Calculated properties

TlCsSe (space group C2/m, No. 12); r2SCAN+D4; calculated band gap Eg: 1.62 eV
SrPdZn4 (space group P-6m2); HSE12s; calculated band gap Eg: 0.00 eV
O3-sodium cobalt oxide (space group R-3m, No. 166); LDA; calculated band gap Eg: 0.82 eV
post-perovskite magnesium metagermanate (space group Cmcm, No. 63); DD-r2SCANH; calculated band gap Eg: 6.28 eV [experiment: MgGeO3 (Pbca): optical gap 5.68 eV (polycrystal, 295 K, diffuse reflectance)]
arsenopyrite-type FeAsTe, ε_[010] = -3%, uniaxial; LDA; calculated band gap Eg: 0.66 eV
RuTiSi (space group P-62m, No. 189), using the TiCoSi cell parameters; r2SCAN+rVV10; calculated band gap Eg: 0.00 eV
Zn2NaKP2 (space group P-3m1, No. 164); HSE; calculated band gap Eg: 1.85 eV
Hf2ScKO6 (space group Imm2, No. 44); HSE; calculated band gap Eg: 5.56 eV
TaTlCs2Se4 (space group I-42m, No. 121); GGA-PBEsol; calculated band gap Eg: 2.18 eV
Zr3Si4C7 (space group R3m, No. 160); HSE; calculated band gap Eg: 1.40 eV
InGa2BPN3 (space group Cm); HSE; calculated band gap Eg: 0.66 eV
Bi2EuLi3S6 (space group C2/m, No. 12); r²SCAN; calculated band gap Eg: 0.00 eV
Ga4PAsSb2 (space group Pmm2, No. 25); HISS; calculated band gap Eg: 1.33 eV
ScLuB2O6 (space group R-3, No. 148), ε_[0001] = +0.5%, uniaxial; CAM-B3LYP; calculated band gap Eg: 9.95 eV
BaCo2B2 (space group I4/mmm); MS2; calculated band gap Eg: 0.00 eV
Mg2SeTe (space group I-42d, No. 122), biaxially strained by -2.4% in the (001) plane; r²SCAN; calculated band gap Eg: 3.13 eV
Pb2AcKSe4 (space group I4/mmm, No. 139); r2SCAN+SOC; calculated band gap Eg: 0.60 eV
SnCdAgNaS4 (space group I-4, No. 82); r²SCAN; calculated band gap Eg: 1.37 eV
VTaN (space group P-3m1, No. 164), using the TaNbN cell parameters; r²SCAN; calculated band gap Eg: 0.00 eV
AgCu3Cs4 (space group Pmm2, No. 25), biaxially strained by +1% in the (001) plane; HISS; calculated band gap Eg: 0.00 eV
RhTeS2 (space group C2/m), +2.4% biaxial strain in the (001) plane; PBEsol+DMFT; calculated band gap Eg: 0.00 eV
Ac2O2Se (space group P-3m1, No. 164); HSE; calculated band gap Eg: 3.33 eV
AuNb2C (space group R-3m, No. 166), (10-10) plane strained biaxially by +1.5%, remaining dimensions unchanged; AM05; calculated band gap Eg: 0.00 eV
Al2TiSi (space group I-4m2, No. 119), using the ZrAl2Si cell parameters; GGA-PBEsol; calculated band gap Eg: 0.00 eV
SbAlNP (space group P2221), on the lattice of GaAlNP; r2SCAN+rVV10; calculated band gap Eg: 0.00 eV
K2NiF4-type dicalcium silicate (space group I4/mmm, No. 139), (100) plane strained biaxially by +3%, remaining dimensions unchanged; ωB97X; calculated band gap Eg: 11.28 eV
NaRbH2 (space group Amm2, No. 38); HSE; calculated band gap Eg: 3.21 eV
Ru4WTi3 (space group P4/mmm, No. 123); HISS; calculated band gap Eg: 0.00 eV
NiNbAs (space group P-62m, No. 189), using the MoNiAs cell parameters; MS2; calculated band gap Eg: 0.00 eV
MgPbSSe (space group P-4m2, No. 115), using the CdMgSSe cell parameters; evGW0@r2SCAN; calculated band gap Eg: 0.88 eV
TlLiMg3O4 (space group Cm); DD-r2SCANH+SOC; calculated band gap Eg: 4.69 eV
Ba3As6N8O6 (space group P-3, No. 147); r²SCAN; calculated band gap Eg: 3.51 eV